First-principles data

1. Al2BAs3 (space group Imm2), neutral As vacancy (next to 1 B), 30-atom cell: r2SCAN meta-GGA (remark: doubtful: the result may have an error that comes from the set-up or the analysis) average outward breathing displacement of the defect's nearest neighbours 0.451 angstrom
2. ordered Hg$_{0.25}$Cd$_{0.75}$S (space group Amm2, #38): vdW-DF3-opt1 E$_{form}$ -0.6 eV/atom
3. orthorhombic La2CoO4 (space group Cmce), S substituting for O (6-fold site), 1 in 16: HSE06 hybrid DFT (remark: doubtful: the cell isn't fully relaxed) energy of substitution 4.0 eV
4. TiPdAu$_2$ (space group Pmmn, #59), (001)-oriented surface, 9.9 Å thick film: r2SCAN meta-GGA mean NN distance 2.726 angstrom, z$_{max}$ − z$_{min}$ of the slab's atomic positions 8.239 angstrom, closest atom–atom distance 2.701 angstrom
5. Ti$_3$B$_2$ (space group P4/mbm, #127), neutral missing Ti atom (12-fold site), boron-rich, 30 atoms/cell: r2SCAN+rVV10 formation energy 0.8 eV
6. MgCdHg$_2$Se$_4$ (space group I$\bar{4}$2m, #121), Bi substituting for Hg, 10% Bi doping: r2SCAN meta-GGA a-axis length 6.180 angstrom, lattice constant c 12.18 angstrom, avg. dopant–NN distance (4 neighbors) 2.834 angstrom, volume change per atom 1.954 %
7. CaAgGe$_2$ (space group Pnma, #62), (010)-oriented surface, 10.8 Å thick film: GGA-PBEsol N(E) within ~0.2 eV of E$_F$ 0.390 states/eV per atom
8. MgB$_2$S$_4$ (space group I4/m, #87): OFR2 effective mass of electrons 0.65 m0
9. Cu$_2$Al$_3$ (space group P$\bar{3}$m1, #164), (11$\bar{2}$0)-oriented surface, 6.1 Å thick film: r2SCAN+D4 (remark: doubtful) N(E) within ~0.2 eV of E$_F$ 0.237 states/eV per atom
10. BeHg4Te5 (space group Cm): WC calculated VBM–CBM gap 0.0 eV
11. chalcopyrite (copper iron sulfide): WC (remark: not the ground state; doubtful) N(E) within ~0.4 eV of E$_F$ 0.826 states/eV per atom
12. orthorhombic perovskite scandium chromite: r2SCAN meta-GGA (remark: not the ground state) maximum spin magnetic moment on a single atom 2.521 μB [experiment: ordered moment 2.7 μB (for Cr, 1.5 K, neutron powder diffraction)]
13. L12 NbRu$_3$ (space group Pm$\bar{3}$m, #221), Sc substituting for Ru, site fraction 1/24: r2SCAN meta-GGA N(E) within ~0.4 eV of E$_F$ 1.052 states/eV per atom
14. Sn2SeSTe2 (space group Pm): HSE06 hybrid DFT N(E) within ~0.4 eV of E$_F$ 0.171 states/eV per atom
15. Fe3Pd4Ni2 (space group C2/m): EAM (force field) Debye temperature from elastic wave velocities 306.2 K
16. CsKSiH$_6$ (space group F$\bar{4}$3m, #216): PET-OMat-S (machine-learned potential) E$_{form}$ -0.2 eV/atom
17. MnFe3Co (space group Imm2), (010) surface, 7.0 Å film: GGA-PBEsol (remark: doubtful) N(E) within ~0.2 eV of E$_F$ 1.431 states/eV per atom, spin polarisation of the electronic states near the Fermi level -13.91 %, maximum spin magnetic moment on a single atom 2.599 μB
18. Ga2Te3 (space group I41md), Si substituting for Ga, 1 in 12: r2SCAN meta-GGA energy of substitution 1.8 eV
19. RaCa$_2$As$_2$ (space group P$\bar{3}$m1, #164): MVS (remark: doubtful) directional harmonic mean hole mass ⟨1/m$_h$*⟩⁻¹ 0.820 m0
20. MgAs$_2$P$_2$ (space group P2$_1$/c, #14): evGW0@r2SCAN median optical transition energy 4.896 eV
21. SnGe (space group P63/mmc): optB88-vdW N(E) within ~0.2 eV of E$_F$ 0.034 states/eV per atom
22. Y2PdAs2 (space group P63mc), (11-20) surface, 4.2 Å film: GGA-PBEsol CBM depth below vacuum 3.7 eV
23. Ca3SiO5 (space group P63mc), neutral Ca vacancy, 36-atom cell: HSE06 hybrid DFT (remark: doubtful) calculated widest band gap in the vicinity of the Fermi level 2.598 eV, calculated energy of the lowest unoccupied state relative to the highest occupied state 1.556 eV, total spin moment per cell 2 μB
24. ScZr$_9$In$_2$ (space group P4/mmm, #123), neutral Sc on the In site, 24-atom supercell, referenced to the pure elements: r2SCAN meta-GGA formation energy 1.5 eV
25. α-Sn (space group Fd-3m), Co substituting for Sn, 1 in 32: AM05 (remark: doubtful) N(E) within ~0.4 eV of E$_F$ 0.283 states/eV per atom, spin polarisation of the electronic states near the Fermi level -1.34 %, total spin moment per cell 1.67 μB
26. Fe$_5$Co (space group P2/m, #10): r2SCAN meta-GGA bulk modulus K 192 GPa
27. Dy2CuGa (space group P4/mmm), (110) surface, 4.9 Å film: MACE-MPA-0 (machine-learned potential) (remark: not the ground state) surface energy σ 0.9 J/m^2
28. Ti$_4$W$_4$C$_5$ (space group R3m, #160), P substituting for C (site 2 of 3), site fraction 1/10: DFT-LDA (remark: doubtful: it includes the strain energy of another functional's geometry) energy of substitution 1.9 eV
29. LiInW2O8 (space group C2/c): PBE0 calculated widest band gap in the vicinity of the Fermi level 5.477 eV, calculated energy of the lowest unoccupied state relative to the highest occupied state 5.477 eV
30. NbRhCuIn (space group F$\bar{4}$3m, #216), vanadium substituting for Nb, site fraction 1/8: HSE06 hybrid DFT calculated widest band gap in the vicinity of the Fermi level 0.272 eV, calculated energy of the lowest unoccupied state relative to the highest occupied state 0.272 eV
31. Ti$_4$CrAlC$_2$ (space group P$\bar{6}$m2, #187), (11$\bar{2}$0)-oriented surface, 7.5 Å thick film: MACE-MPA-0 (machine-learned potential) surface energy σ 2.0 J/m^2
32. Sr4BiTe2Br (space group I4/mmm): HSE06 hybrid DFT calculated widest band gap in the vicinity of the Fermi level 1.646 eV, calculated energy of the lowest unoccupied state relative to the highest occupied state 1.646 eV